Calculated properties

| Crystal | Space group | Case | Method | Remark | Result | experiment |
|---|---|---|---|---|---|---|
| CdClGeP | P3m1, No. 156 | keeping the CdSnPCl lattice | rev-vdW-DF2 | - | density of electronic states g(E) within roughly 0.2 eV on either side of the Fermi level 0.288 states/eV per atom | - |
| BaCrFeO4 | Cm, No. 8 | - | PBE+U | - | cell length a 19.43 Å; length of lattice vector b 8.431 Å; lattice constant c 5.495 Å; β (conventional cell) 90.20 deg | - |
| Ge2Si | P3m1, No. 156 | +1.5% (0001) biaxial strain | DFT (PBEsol) | - | cell length a 4.019 Å; lattice constant c 9.636 Å; calculated density 4.271 g/cm³; ⟨dNN⟩ 2.423 Å; shortest Si nearest-neighbour distance 2.405 Å; maximum distance from Si to its first-shell neighbors 2.444 Å | - |
| Al4Ba | I4/mmm, No. 139 | +4.5% (001) biaxial strain | r²SCAN+D3(BJ) | - | density of electronic states g(E) within roughly 0.2 eV on either side of the Fermi level 0.298 states/eV per atom; ΔE vs. the undeformed cell 27.79 meV atom⁻¹; average in-plane normal stress (+ tensile, − compressive) 3.797 GPa | - |
| GdNiTl4 | Cmcm, No. 63 | - | PBE+U | - | V/N 24.7 Å^3/atom | - |
| Cd3Se2Te | Immm, No. 71 | - | WC | - | formation energy per atom -0.43 eV/atom | - |
| CoCu | Pmm2, No. 25 | +1.5% equibiaxial strain in (001), other strain components zero | MEAM (force field) | - | ΔE vs. the undeformed cell 5.403 meV atom⁻¹; average in-plane normal stress (+ tensile, − compressive) 5.641 GPa | - |
| Ag2Cu3Se4 | P-43m, No. 215 | +0.8% (001) biaxial strain | DFT (PBEsol) | - | calculated density 6.318 g/cm³; ⟨dNN⟩ 2.486 Å; shortest Se nearest-neighbour distance 2.479 Å; maximum distance from Se to its first-shell neighbors 2.498 Å; strain perpendicular to the (001) plane -1.244 % | - |
| CrNbO6PbSr | F-43m, No. 216 | -2.25% (001) biaxial strain | DFT (PBEsol) | - | largest atomic spin magnetic moment 2.510 μ_B | - |
| AlInMgO4 | R3m, No. 160 | +1.2% uniaxial strain parallel to [0001] | SevenNet-l3i5 (machine-learned potential) | - | ΔE vs. the undeformed cell 0.936 meV atom⁻¹; tension-positive uniaxial stress 2.183 GPa | - |
| BiCuNb2O6 | Pmm2, No. 25 | - | DFT (PBE) | doubtful: it includes the strain energy of another functional's geometry | formation energy per atom -1.77 eV/atom | - |
| Ge2Se3Sn4Te3 | P2/m, No. 10 | at 8 gigapascals | r2SCAN meta-GGA | - | V/N 24.8 Å^3/atom | - |
| Ag2AlInTe4 | I-4, No. 82 | +1.6% (001) biaxial strain | HSE06@PBE | - | theoretical energy gap 1.34 eV | - |
| CaO6SrTi2 | Cmmm, No. 65 | +2% equibiaxial strain in (001), other strain components zero | HSE03 | - | theoretical energy gap 3.02 eV | - |
| AlCsO4Si | P1, No. 1 | - | SevenNet-l3i5 (machine-learned potential) | - | V/N 16.9 Å^3/atom | AlCsO4Si (Pna21): volume = 16.22 Å³/atom (diffraction) |
| As3Ga2In | P3m1, No. 156 | - | DFT (PBEsol) | - | ⟨dNN⟩ 2.479 Å; cell length a 4.105 Å; lattice constant c 10.09 Å; mean distance between the arsenic site and the 4 closest atoms 2.519 Å | - |
| O6PbSrZr2 | P4/mmm, No. 123 | - | DFT (PBE) | doubtful | average electron effective mass 0.84 m_e | - |
| InGaAlSb3 | P3m1 | - | DFT (PBE) | - | B0 42 GPa | - |
| CrFePt2 | Pmmm, No. 47 | - | DFT (PBE) | - | calculated density 14.66 g/cm³; ⟨dNN⟩ 2.699 Å; cell length a 2.751 Å; length of lattice vector b 3.760 Å; lattice constant c 5.452 Å; mean distance between the chromium site and the 12 closest atoms 2.713 Å | - |
| AlInN2 | P3m1, No. 156 | +1% uniaxial strain parallel to [0001] | PET-MAD-S 1.6 (machine-learned potential) | - | ΔE vs. the undeformed cell 1.177 meV atom⁻¹; tension-positive uniaxial stress 2.908 GPa | - |
| PtSe | P6_3/mmc, No. 194 | - | DFT-LDA | - | density of electronic states g(E) within roughly 0.2 eV on either side of the Fermi level 0.550 states/eV per atom | - |
| MoPtSe3Te | P3m1, No. 156 | - | PBE+D3(BJ) | - | calculated density 8.649 g/cm³; ⟨dNN⟩ 2.578 Å; cell length a 3.428 Å; lattice constant c 24.73 Å; mean distance between the platinum site and the 6 closest atoms 2.591 Å | - |
| CaS2Sr | R-3m, No. 166 | - | DFT (PBE) | - | elastic stiffness c13 32.75 GPa; elastic stiffness c33 92.46 GPa; elastic stiffness c44 41.16 GPa; Poisson's ratio (Voigt–Reuss–Hill average) 0.225; polycrystalline longitudinal elastic wave velocity vl 5.652 km/s; polycrystalline shear wave velocity 3.368 km/s | - |
| LiPdPt3 | P2_1/m, No. 11 | - | SCAN | - | density of electronic states g(E) within roughly 0.4 eV on either side of the Fermi level 0.770 states/eV per atom | - |